tetragonal MgZn2O3 (space group I4/mmm) was studied in PET-OMat-S (machine-learned potential), where its volume equals 10.0 Å³/atom.
δ′-NbN (at 8 GPa) was studied in RPBE, where its volume equals 10.8 Å³/atom. As measured, NbN (P63/mmc) at ambient pressure has a volume of 10.55 Å³/atom (diffraction).
3R-CaSi2 (+2.4% uniaxial strain along [1-100]) was studied in DFT-PBE, where its density of states within about 0.2 eV of the Fermi level equals 0.236 states/eV per atom, its mean Fermi velocity equals 4.142 10⁵ m/s, its Drude plasma energy (mean over directions) equals 2.519 eV and its resistivity times mean free path, ρλ (mean over directions) equals 38.19 10⁻¹⁶ Ω m².
Within HSE06@PBE, zinc-blende BN (+3.6% uniaxial strain along [001]) is found to have a computed smallest direct gap of 10.25 eV. When BN (hexagonal (layered), P63/mmc) is measured, the smallest direct gap is 6.42 eV (film, 300 K, photocurrent excitation spectroscopy).
Within DFT-PBEsol, cubic LiI (-0.75% biaxial strain in the (001) plane) is found to have a density of 4.369 g/cm³, a mean distance to the nearest neighbour of 2.929 Å, a shortest distance from I to its first shell of neighbours of 2.929 Å, a longest distance from I to its first shell of neighbours of 2.964 Å and a strain normal to the (001) plane of 0.450 %. Measurements on unstrained LiI (Fm-3m) find a density of 4.06 g/cm³ (activated scintillator).
tetragonal NiAgCu2 (space group P4/mmm) was studied in DFT-PBEsol, where its bulk modulus equals 166 GPa.
Within DFT-PBEsol, tetragonal CdZnTe2 (space group P-4m2) is found to have a volume of 31.0 Å³/atom.
Within DFT-r2SCAN, hexagonal CaPd5 (space group P6/mmm) is found to have a volume of 17.9 Å³/atom. As measured, CaPd5 (P6/mmm) has a volume of 16.15 Å³/atom (diffraction).
moissanite-6H (SiC) (+0.8% uniaxial strain along [0001]) was studied in PBE0@PBE, where its computed smallest direct gap equals 4.785 eV. In experiments on unstrained SiC (cubic, F-43m), the smallest direct gap is 6.0 eV (300 K).
orthorhombic TaNbCN (space group Pmm2) was studied in DFT-r2SCAN, where its computed band gap equals 0.00 eV.
CrB-type CaSi was studied in PBE+D3(BJ), where its volume equals 22.8 Å³/atom. In the lab, it shows a volume of 24.22 Å³/atom (diffraction).
Within HSE06@PBE, LiPN2 (space group I-42d) is found to have a computed band gap of 5.10 eV.